Ni3Sn (space group Pmmn) / MACE-MPA-0 (machine-learned potential) / ΔE_f: -0.2 eV atom⁻¹ [experiment: Ni3Sn (P63/mmc): formation enthalpy = -93.8 kJ/mol]
Y4SrSe5 (space group R-3m) / r²SCAN / ΔE_f: -2.1 eV atom⁻¹
Sn7S5Se2 (space group C2/m) / r2SCAN+rVV10 / ΔE_f: -0.5 eV atom⁻¹
Pt2Li7 (space group P-31m) / MS2 (remark: doubtful: it includes the strain energy of another functional's geometry) / ΔE_f: -0.2 eV atom⁻¹
TaPtSi (space group Pnma) / PET-OMat-S (machine-learned potential) / ΔE_f: -0.7 eV atom⁻¹
Hg2ZrSb (space group I-4m2) / GGA-PBEsol / ΔE_f: -0.2 eV atom⁻¹
BAlPSb (space group P-4m2) / r²SCAN / ΔE_f: 0.0 eV atom⁻¹
InAlB2P4 (space group I-42m) / HSE / ΔE_f: -0.2 eV atom⁻¹